Calculated properties

BaIrIn in C2/m was studied in r2SCAN, where its plasma energy ħω_p equals 2.48 eV, its r.m.s. Fermi speed equals 3.42 ×10⁵ m/s, its resistivity–mean free path product (ρλ) equals 31.3 ×10⁻¹⁶ Ω m², its ħω_p,min equals 1.75 eV, its ħω_p (max) equals 3.06 eV and its ρλ product along the best axis equals 20.2 ×10⁻¹⁶ Ω m².
YbNi2 in Fd-3m was studied in r2SCAN, where its plasma energy ħω_p equals 3.14 eV, its r.m.s. Fermi speed equals 1.98 ×10⁵ m/s, its resistivity–mean free path product (ρλ) equals 12.8 ×10⁻¹⁶ Ω m² and its current spin polarisation P equals 27 %.
Ho$_{4}$Ni$_{2}$InGe$_{4}$ (holmium nickel indium germanide) in C2/m, No. 12 was studied in r2SCAN, where its plasma energy ħω_p equals 2.54 eV, its r.m.s. Fermi speed equals 4.11 ×10⁵ m/s, its resistivity–mean free path product (ρλ) equals 33.1 ×10⁻¹⁶ Ω m², its ħω_p,min equals 2.15 eV, its ħω_p (max) equals 2.93 eV and its ρλ product along the best axis equals 26.0 ×10⁻¹⁶ Ω m².
Within r2SCAN, Y3IrGa3Si2 in P-62m is found to have a plasma energy ħω_p of 2.97 eV, a r.m.s. Fermi speed of 5.44 ×10⁵ m/s, a resistivity–mean free path product (ρλ) of 31.4 ×10⁻¹⁶ Ω m², a ħω_p,min of 2.81 eV, a ħω_p (max) of 3.28 eV and a ρλ product along the best axis of 22.5 ×10⁻¹⁶ Ω m².
Within r2SCAN, CFe$_{2}$SiZr in Cmcm, No. 63 is found to have a plasma energy ħω_p of 2.12 eV, a r.m.s. Fermi speed of 2.52 ×10⁵ m/s, a resistivity–mean free path product (ρλ) of 29.1 ×10⁻¹⁶ Ω m², a ħω_p,min of 2.00 eV, a ħω_p (max) of 2.18 eV and a ρλ product along the best axis of 27.1 ×10⁻¹⁶ Ω m².
Within r2SCAN, AgPdO2 in Pmmm is found to have a plasma energy ħω_p of 3.17 eV, a r.m.s. Fermi speed of 3.76 ×10⁵ m/s, a resistivity–mean free path product (ρλ) of 18.7 ×10⁻¹⁶ Ω m², a ħω_p,min of 1.78 eV, a ħω_p (max) of 4.20 eV and a ρλ product along the best axis of 10.5 ×10⁻¹⁶ Ω m².
Within r2SCAN, the Sr-Ca-Pt-Au compound SrCaPtAu in Amm2, No. 38 is found to have a plasma energy ħω_p of 4.12 eV, a r.m.s. Fermi speed of 6.63 ×10⁵ m/s, a resistivity–mean free path product (ρλ) of 20.7 ×10⁻¹⁶ Ω m², a ħω_p,min of 3.31 eV, a ħω_p (max) of 4.78 eV and a ρλ product along the best axis of 16.4 ×10⁻¹⁶ Ω m².
Within r²SCAN+rVV10, CoTeI in Pmmn is found to have a plasma energy ħω_p of 0.91 eV, a r.m.s. Fermi speed of 1.80 ×10⁵ m/s, a resistivity–mean free path product (ρλ) of 120 ×10⁻¹⁶ Ω m², a ħω_p,min of 0.75 eV, a ħω_p (max) of 1.11 eV and a ρλ product along the best axis of 84.7 ×10⁻¹⁶ Ω m².
Within r2SCAN, the Sr-Mg-Ga compound SrMgGa$_{2}$ in Pnma, No. 62 is found to have a plasma energy ħω_p of 3.07 eV, a r.m.s. Fermi speed of 4.77 ×10⁵ m/s, a resistivity–mean free path product (ρλ) of 26.2 ×10⁻¹⁶ Ω m², a ħω_p,min of 2.31 eV, a ħω_p (max) of 3.75 eV and a ρλ product along the best axis of 17.8 ×10⁻¹⁶ Ω m².
Within r2SCAN, Ni$_{8}$PtGe$_{2}$ (nickel platinum germanide) in Immm, No. 71 is found to have a plasma energy ħω_p of 3.17 eV, a r.m.s. Fermi speed of 2.31 ×10⁵ m/s, a resistivity–mean free path product (ρλ) of 13.1 ×10⁻¹⁶ Ω m², a ħω_p,min of 2.63 eV, a ħω_p (max) of 3.73 eV and a ρλ product along the best axis of 9.35 ×10⁻¹⁶ Ω m².
Within r2SCAN, SrVGe$_{3}$ (strontium vanadium germanide) in P6$_{3}$/mmc, No. 194 is found to have a plasma energy ħω_p of 1.96 eV, a r.m.s. Fermi speed of 2.78 ×10⁵ m/s, a resistivity–mean free path product (ρλ) of 38.0 ×10⁻¹⁶ Ω m², a ħω_p,min of 1.82 eV, a ħω_p (max) of 2.02 eV and a ρλ product along the best axis of 37.4 ×10⁻¹⁶ Ω m².
Within r2SCAN, Co$_{2}$PSi in P2$_{1}$/c, No. 14 is found to have a plasma energy ħω_p of 2.69 eV, a r.m.s. Fermi speed of 4.32 ×10⁵ m/s, a resistivity–mean free path product (ρλ) of 31.0 ×10⁻¹⁶ Ω m², a ħω_p,min of 1.97 eV, a ħω_p (max) of 3.54 eV and a ρλ product along the best axis of 19.4 ×10⁻¹⁶ Ω m².
Within r2SCAN, MoSi (molybdenum silicide) in Cmcm, No. 63 is found to have a plasma energy ħω_p of 3.51 eV, a r.m.s. Fermi speed of 4.06 ×10⁵ m/s, a resistivity–mean free path product (ρλ) of 17.1 ×10⁻¹⁶ Ω m², a ħω_p,min of 3.00 eV, a ħω_p (max) of 4.01 eV and a ρλ product along the best axis of 14.3 ×10⁻¹⁶ Ω m².
Br$_{5}$ClLa$_{4}$ in C2/m, No. 12 was studied in r²SCAN+rVV10, where its plasma energy ħω_p equals 2.00 eV, its r.m.s. Fermi speed equals 4.01 ×10⁵ m/s, its resistivity–mean free path product (ρλ) equals 51.0 ×10⁻¹⁶ Ω m², its ħω_p,min equals 1.47 eV, its ħω_p (max) equals 2.50 eV and its ρλ product along the best axis equals 33.2 ×10⁻¹⁶ Ω m².
Within r2SCAN, CS$_{2}$Sc$_{4}$Se in P2/m, No. 10 is found to have a plasma energy ħω_p of 3.29 eV, a r.m.s. Fermi speed of 4.65 ×10⁵ m/s, a resistivity–mean free path product (ρλ) of 22.2 ×10⁻¹⁶ Ω m², a ħω_p,min of 2.67 eV, a ħω_p (max) of 3.68 eV and a ρλ product along the best axis of 18.1 ×10⁻¹⁶ Ω m².
Within r2SCAN, Y$_{3}$SnN (yttrium tin nitride) in Cmcm, No. 63 is found to have a plasma energy ħω_p of 3.10 eV, a r.m.s. Fermi speed of 3.91 ×10⁵ m/s, a resistivity–mean free path product (ρλ) of 22.9 ×10⁻¹⁶ Ω m², a ħω_p,min of 1.52 eV, a ħω_p (max) of 4.79 eV and a ρλ product along the best axis of 10.7 ×10⁻¹⁶ Ω m².
Ca$_{3}$CrN$_{3}$ (calcium chromium nitride) in P6$_{3}$/m, No. 176 was studied in r2SCAN, where its plasma energy ħω_p equals 1.10 eV, its r.m.s. Fermi speed equals 1.73 ×10⁵ m/s, its resistivity–mean free path product (ρλ) equals 75.7 ×10⁻¹⁶ Ω m², its ħω_p,min equals 0.82 eV, its ħω_p (max) equals 1.51 eV and its ρλ product along the best axis equals 37.0 ×10⁻¹⁶ Ω m².
Within r2SCAN, CrTa$_{3}$S$_{6}$ (chromium tantalum sulfide) in P6$_{3}$22, No. 182 is found to have a plasma energy ħω_p of 1.13 eV, a r.m.s. Fermi speed of 2.29 ×10⁵ m/s, a resistivity–mean free path product (ρλ) of 101 ×10⁻¹⁶ Ω m², a ħω_p,min of 1.05 eV, a ħω_p (max) of 1.28 eV and a ρλ product along the best axis of 80.6 ×10⁻¹⁶ Ω m².
La$_{2}$MgInN (lanthanum magnesium indium nitride) in P4/mmm, No. 123 was studied in r2SCAN, where its plasma energy ħω_p equals 2.16 eV, its r.m.s. Fermi speed equals 4.16 ×10⁵ m/s, its resistivity–mean free path product (ρλ) equals 46.9 ×10⁻¹⁶ Ω m², its ħω_p,min equals 2.08 eV, its ħω_p (max) equals 2.29 eV and its ρλ product along the best axis equals 45.6 ×10⁻¹⁶ Ω m².
Within r2SCAN, the Sr-Au-Ga compound Sr$_{3}$Au$_{2}$Ga$_{9}$ in Immm, No. 71 is found to have a plasma energy ħω_p of 4.05 eV, a r.m.s. Fermi speed of 6.63 ×10⁵ m/s, a resistivity–mean free path product (ρλ) of 21.0 ×10⁻¹⁶ Ω m², a ħω_p,min of 3.76 eV, a ħω_p (max) of 4.54 eV and a ρλ product along the best axis of 16.8 ×10⁻¹⁶ Ω m².
Sc$_{3}$RuC$_{4}$ (scandium ruthenium carbide) in C2/m, No. 12 was studied in r2SCAN, where its plasma energy ħω_p equals 2.68 eV, its r.m.s. Fermi speed equals 3.80 ×10⁵ m/s, its resistivity–mean free path product (ρλ) equals 28.4 ×10⁻¹⁶ Ω m², its ħω_p,min equals 1.77 eV, its ħω_p (max) equals 3.73 eV and its ρλ product along the best axis equals 15.2 ×10⁻¹⁶ Ω m².
Within r2SCAN, the Mg-Pd-Pt compound MgPd$_{8}$Pt$_{2}$ in C2/m, No. 12 is found to have a plasma energy ħω_p of 4.04 eV, a r.m.s. Fermi speed of 2.67 ×10⁵ m/s, a resistivity–mean free path product (ρλ) of 10.2 ×10⁻¹⁶ Ω m², a ħω_p,min of 3.73 eV, a ħω_p (max) of 4.31 eV and a ρλ product along the best axis of 8.90 ×10⁻¹⁶ Ω m².
Within r2SCAN, the Sc-Hf-Zr compound ScHfZr$_{4}$ in Immm, No. 71 is found to have a plasma energy ħω_p of 3.10 eV, a r.m.s. Fermi speed of 4.18 ×10⁵ m/s, a resistivity–mean free path product (ρλ) of 23.8 ×10⁻¹⁶ Ω m², a ħω_p,min of 2.09 eV, a ħω_p (max) of 4.44 eV and a ρλ product along the best axis of 13.6 ×10⁻¹⁶ Ω m².
hcp Ni was studied in r2SCAN, where its plasma energy ħω_p equals 7.21 eV, its r.m.s. Fermi speed equals 3.70 ×10⁵ m/s, its resistivity–mean free path product (ρλ) equals 4.73 ×10⁻¹⁶ Ω m², its ħω_p,min equals 7.05 eV, its ħω_p (max) equals 7.29 eV and its ρλ product along the best axis equals 4.37 ×10⁻¹⁶ Ω m². Experimentally, Ni (Fm-3m) has a plasma energy of 4.9 eV and a product of resistivity and mean free path of 18.3 10⁻¹⁶ Ω m² (film, 295 K, by Fuchs' model, Fuchs-Sondheimer fit of resistivity against thickness).
Within r2SCAN, SrMg10Ag2 in Fmmm is found to have a plasma energy ħω_p of 5.10 eV, a r.m.s. Fermi speed of 6.55 ×10⁵ m/s, a resistivity–mean free path product (ρλ) of 13.6 ×10⁻¹⁶ Ω m², a ħω_p,min of 4.86 eV, a ħω_p (max) of 5.41 eV and a ρλ product along the best axis of 12.9 ×10⁻¹⁶ Ω m².
Within r2SCAN, Mn2GaAl in Pmmm is found to have a plasma energy ħω_p of 3.50 eV, a r.m.s. Fermi speed of 4.47 ×10⁵ m/s, a resistivity–mean free path product (ρλ) of 19.9 ×10⁻¹⁶ Ω m², a ħω_p,min of 2.63 eV, a ħω_p (max) of 4.58 eV and a ρλ product along the best axis of 12.6 ×10⁻¹⁶ Ω m².
Within r2SCAN, the Mg-Zn-Sn compound Mg$_{3}$ZnSn$_{3}$ in Cmmm, No. 65 is found to have a plasma energy ħω_p of 6.60 eV, a r.m.s. Fermi speed of 10.1 ×10⁵ m/s, a resistivity–mean free path product (ρλ) of 12.2 ×10⁻¹⁶ Ω m², a ħω_p,min of 6.51 eV, a ħω_p (max) of 6.73 eV and a ρλ product along the best axis of 11.8 ×10⁻¹⁶ Ω m².
the Y-Hf-In compound YHf$_{2}$In$_{4}$ in I4/mmm, No. 139 was studied in r2SCAN, where its plasma energy ħω_p equals 3.68 eV, its r.m.s. Fermi speed equals 5.49 ×10⁵ m/s, its resistivity–mean free path product (ρλ) equals 20.7 ×10⁻¹⁶ Ω m², its ħω_p,min equals 3.26 eV, its ħω_p (max) equals 4.40 eV and its ρλ product along the best axis equals 15.2 ×10⁻¹⁶ Ω m².
Within r2SCAN, the Ni-Ir-Ga compound NiIr$_{3}$Ga$_{3}$ in Cmmm, No. 65 is found to have a plasma energy ħω_p of 3.78 eV, a r.m.s. Fermi speed of 4.13 ×10⁵ m/s, a resistivity–mean free path product (ρλ) of 17.3 ×10⁻¹⁶ Ω m², a ħω_p,min of 3.48 eV, a ħω_p (max) of 4.30 eV and a ρλ product along the best axis of 14.2 ×10⁻¹⁶ Ω m².
Within r2SCAN, the La-Pt-Sn compound La$_{3}$Pt$_{2}$Sn$_{7}$ in Cmmm, No. 65 is found to have a plasma energy ħω_p of 3.31 eV, a r.m.s. Fermi speed of 5.93 ×10⁵ m/s, a resistivity–mean free path product (ρλ) of 28.5 ×10⁻¹⁶ Ω m², a ħω_p,min of 2.23 eV, a ħω_p (max) of 4.03 eV and a ρλ product along the best axis of 19.4 ×10⁻¹⁶ Ω m².
Within r²SCAN+rVV10, BrN$_{2}$Sr$_{4}$ in R-3m, No. 166 is found to have a plasma energy ħω_p of 1.75 eV, a r.m.s. Fermi speed of 4.95 ×10⁵ m/s, a resistivity–mean free path product (ρλ) of 79.4 ×10⁻¹⁶ Ω m², a ħω_p,min of 0.08 eV, a ħω_p (max) of 2.14 eV and a ρλ product along the best axis of 53.0 ×10⁻¹⁶ Ω m².
Within r2SCAN, Ba5IrAg in C2/c is found to have a plasma energy ħω_p of 1.57 eV, a r.m.s. Fermi speed of 2.78 ×10⁵ m/s, a resistivity–mean free path product (ρλ) of 58.1 ×10⁻¹⁶ Ω m², a ħω_p,min of 1.42 eV, a ħω_p (max) of 1.67 eV and a ρλ product along the best axis of 50.5 ×10⁻¹⁶ Ω m².